compound & space group & system & functional & remark & volume [Å³/atom] & lab value \\
\hline
KLi$_{2}$AcAs$_{2}$ & C2/m & - & r²SCAN & - & 26.0 & - \\
Na3LuBr6 & R3 & - & PBEsol+D3 & - & 28.7 & - \\
TiV$_{2}$SiC$_{4}$ & P3m1 & - & PET-OMAD-S (machine-learned potential) & - & 11.4 & - \\
Bi4SeS3Te2 & Pm & - & rVV10 & - & 30.3 & - \\
Sr$_{2}$Zr$_{3}$O$_{8}$ & C2/m & - & GGA-PBEsol & - & 15.1 & - \\
ordered MnAl$_{0.5}$In$_{1.5}$ & Fmmm & - & PET-OMat-S (machine-learned potential) & - & 19.7 & - \\
Bi$_{2}$SbS & R$\bar{3}$m & - & MS-B86bl & - & 28.4 & - \\
Sc$_{3}$AgAl$_{3}$Ge$_{2}$ & P$\bar{6}$2m & - & AM05 & - & 17.6 & - \\
IrGaS & Pmn2$_{1}$ & - & PET-OMat-S (machine-learned potential) & - & 16.7 & - \\
silver astatide & F$\bar{4}$3m & - & LDA+SOC & - & 35.3 & - \\
Cu$_{2}$Co$_{2}$PtNi & P4/mmm & biaxial ε$_{∥}$ = -1%, (001) plane & r²SCAN & - & 11.8 & - \\
BaMgZnGa$_{2}$ & I$\bar{4}$m2 & -1% axial strain in the [110] direction & PBEsol+D3(BJ) & - & 21.8 & - \\
GaAl$_{5}$N$_{5}$As & R3 & - & r²SCAN & - & 12.2 & - \\
SrNiO3 & P63mc & - & GGA-PBEsol & - & 11.8 & - \\
γ-InSe & R3m & - & rVV10 & - & 30.8 & - \\
Pb$_{4}$GeS$_{4}$Se & R3m & - & LDA & - & 23.8 & - \\
Li$_{2}$BaTiO$_{4}$ & I$\bar{4}$2m & - & r²SCAN+SOC & - & 13.3 & - \\
CoAlRuCu & I4/mmm & - & GGA-PBEsol & - & 12.2 & - \\
Sc$_{3}$Ru$_{2}$Ni & Cmmm & - & GGA-PBEsol & - & 15.6 & - \\
ordered Mg$_{0.8}$Zn$_{0.2}$O & I4/mmm & pressurized to 9 GPa & rigid-ion Morse (force field) & - & 9.0 & - \\
InGa$_{5}$P$_{3}$Bi$_{3}$ & P3m1 & - & r²SCAN & - & 26.7 & - \\
hcp gold & P6$_{3}$/mmc & +1% axial strain in the [11$\bar{2}$0] direction & LDA & - & 16.7 & unstrained Au (P63/mmc): volume 17.77 Å³/atom (diffraction) \\
copper gallium disulfide & P6$_{3}$/mmc & - & r²SCAN & - & 19.2 & CuGaS2 (I-42d): volume 18.72 Å³/atom (diffraction) \\
YRu$_{2}$GeSi & Fmm2 & - & r²SCAN & - & 17.1 & - \\
Ta$_{2}$Cu & I4/mcm & - & optB86b-vdW & - & 15.9 & - \\
ordered Cs$_{0.6}$Li$_{0.4}$I & Imm2 & - & r²SCAN & - & 42.7 & - \\
Sc2HfAu & P4/mmm & - & GGA-PBEsol & - & 20.5 & - \\
V$_{4}$NiZn & P4/mmm & - & SevenNet-l3i5 (machine-learned potential) & - & 13.3 & - \\
ZrZn$_{5}$ & P2/m & - & r²SCAN & - & 15.6 & - \\
InGa2P3 & I-4m2 & +2.4% biaxial strain in the (001) plane & PBEsol+D3 & - & 22.2 & - \\
W$_{2}$TaVC$_{4}$ & R$\bar{3}$m & - & r²SCAN & - & 10.2 & - \\
SeICl & P1 & - & LDA & doubtful: it relaxed to a cell whose proportions differ from the given one's by over 8% & 33.7 & - \\